DFT results

Task: estimate the r2SCAN result for PdIrGe2(010) (space group Pmc21) (18.6 Å thin film).
Answer: E_vac − EF 4.4 eV

Q: What does LDA give for a sheet of orthorhombic vanadium(V) oxide (space group Pmmn) (2 monolayers)?
A: The electron affinity (EA) is 7.2 eV.
Experimentally, V2O5 (Pmmn) has an electron affinity of 6.46 eV.

Task: estimate the HSE06 result for Si substituting for Sb (site 3 of 4) in a sheet of Sb6SSe4Te4 (5.56% Si).
Answer: total spin moment ms of the cell 1 μ_B and maximum site-projected spin moment 0.153 μ_B

Q: What does PBEsol give for Ir3CoSi4 (space group Pm)?
A: The average distance d_avg from Ir to the 6 nearest atoms is 2.450 Å and the average distance d_avg from Co to the 6 nearest atoms is 2.363 Å.

Task: estimate the r2SCAN result for a neutral O interstitial defect in TaZrB4 (space group P6/mmm) (24-atom host supercell).
Answer: electronic DOS in a window of about ±0.4 eV centered on the Fermi energy 0.192 states/eV per atom

Task: estimate the PBEsol result for In4N3Br3 (space group Cm).
Answer: volume 22 A^3/atom

Task: estimate the MACE-MPA-0 (machine-learned potential) result for Mo2WReP4As4 (space group P1).
Answer: formation energy per atom -0.3 eV per atom

Q: What does PET-OMAD-S (machine-learned potential) give for NbTa2C3 (space group P-3m1) (remark: without LO-TO splitting)?
A: The highest-frequency Γ mode without LO–TO splitting is 682 1/cm.

Q: What does optB86b-vdW give for a sheet of ZrSeTe (space group P3m1) (2 monolayers) (remark: doubtful)?
A: The E_vac − EF is 5.0 eV.

Task: estimate the PBEsol result for SnZrLaKO6 (space group I4/mmm) (remark: doubtful: it includes the strain energy of another functional's geometry).
Answer: formation energy per atom -2.8 eV per atom

Task: estimate the LDA result for In on the Fe site (site 2 of 3) in Fe5MnSe6 (space group P-3m1) (dopant: In, 6.67%) (remark: doubtful).
Answer: lattice constant a 3.654 Å, lattice parameter c 15.12 Å, average distance from the dopant site to its 8 nearest neighbors 2.652 Å and per-atom volume change ΔV/V0 7.303 %

Task: estimate the r2SCAN result for a neutral missing Al atom in ordered In0.5Al0.5N (space group P3m1) (36-atom host supercell, chemical potentials taken from the elemental phases).
Answer: defect formation energy 8.7 eV

Q: What does PBE give for Sb on the S site in a sheet of indium monosulfide (dopant: Sb, 12.5%)?
A: The thickness between the outermost atoms is 5.602 Å, the average distance from the dopant site to its 3 nearest neighbors is 2.795 Å and the ΔA_atom/A_atom is 4.301 %.

Q: What does r2SCAN give for AlIn2As2Sb(100) (space group Imm2) (6.5 Å thin film)?
A: The γ_surf is 0.6 J/m2.

Task: estimate the PBE+D3 result for elemental silver(0001) (space group R-3m) (4.7 Å thin film) (remark: doubtful).
Answer: electronic DOS in a window of about ±0.2 eV centered on the Fermi energy 0.298 states/eV per atom

Q: What does PW91 give for Nb (space group Im-3m)?
A: The volume is 18 A^3/atom.
Measurements on it find a volume of 18.07 Å³/atom (diffraction).